AgGa4AlSe8 in P-42m
functional: SevenNet-l3i5 (machine-learned potential)
remark: without LO-TO splitting
maximum zone-center phonon frequency (no LO-TO splitting): 357 cm⁻¹

IrGe in Pnma
functional: GGA-PBEsol
θ<sub>D</sub>^el: 287.8 K
observed: Debye temperature = 160 K (polycrystal, calorimetric, T^3 term of normal-state low-temperature heat capacity)

Sc4InN5 in Immm
functional: HSE
calculated energy gap: 1.67 eV

SnHf<sub>2</sub>N in P6<sub>3</sub>/mmc, in the Hf<sub>2</sub>GeN lattice
functional: r²SCAN
remark: without LO-TO splitting
maximum zone-center phonon frequency (no LO-TO splitting): 580 cm⁻¹

BiSbO<sub>4</sub> in Cm
functional: MACE-MPA-0 (machine-learned potential)
G<sub>VRH</sub>: 31.57 GPa
Hill Young's modulus E<sub>H</sub>: 84.91 GPa
Poisson's ratio (Voigt–Reuss–Hill average): 0.345
polycrystalline P-wave velocity: 4.372 km s⁻¹
polycrystalline shear wave velocity: 2.128 km s⁻¹
θ<sub>D</sub>^el: 284.4 K

AgKCl<sub>2</sub> in P-4m2
functional: M05-2X
calculated energy gap: 4.33 eV

ZnNbTi<sub>2</sub> in Fm-3m
functional: GGA-PBEsol
θ<sub>D</sub>^el: 326.1 K

RbMg<sub>4</sub>SbBi<sub>2</sub> in P4/mmm
functional: r2SCAN+D3(BJ)-ATM
lowest q = 0 optical phonon frequency ν<sub>opt</sub> (minus sign if imaginary): 44.95 cm⁻¹